Simulation summary

r2SCAN+SOC gives Ta<sub>4</sub>W<sub>2</sub>TiAl (P4/mmm) (superlattice with a 2 + 2 repeat) a volume of 17 Å³/atom.

r2SCAN+D3(BJ) predicts that Zr<sub>2</sub>MoWSe<sub>8</sub> (Pm) (superlattice with a 1 + 1 repeat) has a volume of 22 Å³/atom.

PET-MAD-S 1.6 (machine-learned potential) predicts that Ta3Ti3Ge2 (R32) (1 + 1 superlattice) has a volume of 16 Å³/atom.

DFT-HSE06 predicts that Y2CuAgO4 (P-3m1) (2 + 2 superlattice) has a volume of 16 Å³/atom.

DFT-r2SCAN gives RhPb2 (Cmce) a volume of 23 Å³/atom. As measured, RhPb2 (I4/mcm) has a volume of 21.64 Å³/atom (diffraction).

MS-PBEl predicts that TaWAs2 (Pmc21) (1 + 1 superlattice) has a volume of 17 Å³/atom.

HSEsol gives Ti2Ta2Ru2Co3Ni3 (R3m) (1 + 1 superlattice) a volume of 13 Å³/atom.

vdW-DF-cx gives rock-salt YN (Fm-3m) a volume of 14 Å³/atom. Experiment gives it a volume of 14.65 Å³/atom (diffraction).

DFT-HSE06 predicts that Ti<sub>4</sub>NiPt (P4/mmm) (superlattice with a 1 + 1 repeat) has a volume of 15 Å³/atom.

SevenNet-0 (machine-learned potential) predicts that Ti2CoRhCu2 (Amm2) (1 + 1 superlattice) (remark: doubtful: it relaxed to a cell whose proportions differ from the given one's by over 8%) has a volume of 13 Å³/atom.

DFT-r2SCAN predicts that Cs<sub>2</sub>Au<sub>2</sub>TeSe (Amm2) (superlattice with a 1 + 1 repeat) has a volume of 40 Å³/atom.

PET-OMat-S (machine-learned potential) gives Sc<sub>3</sub>Ru<sub>2</sub>Fe (Cmmm) a volume of 16 Å³/atom.

PET-OMat-S (machine-learned potential) gives TiSeS (Imma) (1 + 1 superlattice) a volume of 21 Å³/atom.

DFT-r2SCAN gives Ni<sub>2</sub>AlB<sub>2</sub> (Cmmm) a volume of 9 Å³/atom.

DFT-r2SCAN gives PdAgAuSe (Amm2) (superlattice with a 1 + 1 repeat) a volume of 19 Å³/atom.

rev-vdW-DF2 gives TaMoS<sub>3</sub>Se (Pmc2<sub>1</sub>) a volume of 19 Å³/atom.

PET-OMat-S (machine-learned potential) predicts that TiFe2Al (Fm-3m) has a volume of 12 Å³/atom.

DFT-PBEsol predicts that Ti<sub>2</sub>TaNbBi<sub>2</sub> (P2<sub>1</sub>/m) (superlattice with a 2 + 2 repeat) has a volume of 19 Å³/atom.

DFT (LDA) gives Mg<sub>2</sub>C<sub>3</sub> (C2/m) a volume of 11 Å³/atom.

rev-vdW-DF2 predicts that Ga<sub>2</sub>Bi<sub>2</sub>SeS (Cm) (superlattice with a 1 + 1 repeat) has a volume of 28 Å³/atom.

DFT-r2SCAN predicts that Pt3Mg2In (P4/mmm) has a volume of 16 Å³/atom.

optB88-vdW predicts that CuAgIn<sub>2</sub>Te<sub>4</sub> (Pm) (superlattice with a 1 + 1 repeat) has a volume of 34 Å³/atom.

DFT-HSE06 predicts that CrMoB (P4/nbm) (superlattice with a 2 + 2 repeat) has a volume of 11 Å³/atom.

DFT-r2SCAN gives Ir2GaGe (Pmc21) (1 + 1 superlattice) a volume of 15 Å³/atom.

MACE-MPA-0 (machine-learned potential) predicts that MoMnCoGa (F-43m) has a volume of 13 Å³/atom.

MACE-MPA-0 (machine-learned potential) predicts that Hf<sub>3</sub>Zr<sub>3</sub>MnInBi (P3) (superlattice with a 2 + 2 repeat) has a volume of 22 Å³/atom.

MACE-MPA-0 (machine-learned potential) gives TiIr<sub>2</sub> (C2/m) a volume of 15 Å³/atom.

DFT-HSE06 gives InBiTeSe (P3m1) (superlattice with a 3 + 3 repeat) a volume of 31 Å³/atom.

DFT-r2SCAN predicts that CaIrPtSiGe (P21/m) (2 + 2 superlattice) has a volume of 18 Å³/atom.

DFT-PBEsol predicts that RbScSeS (Pm) (superlattice with a 3 + 3 repeat) has a volume of 25 Å³/atom.

DFT-PBEsol predicts that SmScP<sub>2</sub> (R-3m) has a volume of 21 Å³/atom.

DFT-r2SCAN predicts that TaNbB<sub>3</sub> (C2/m) (superlattice with a 2 + 2 repeat) has a volume of 10 Å³/atom.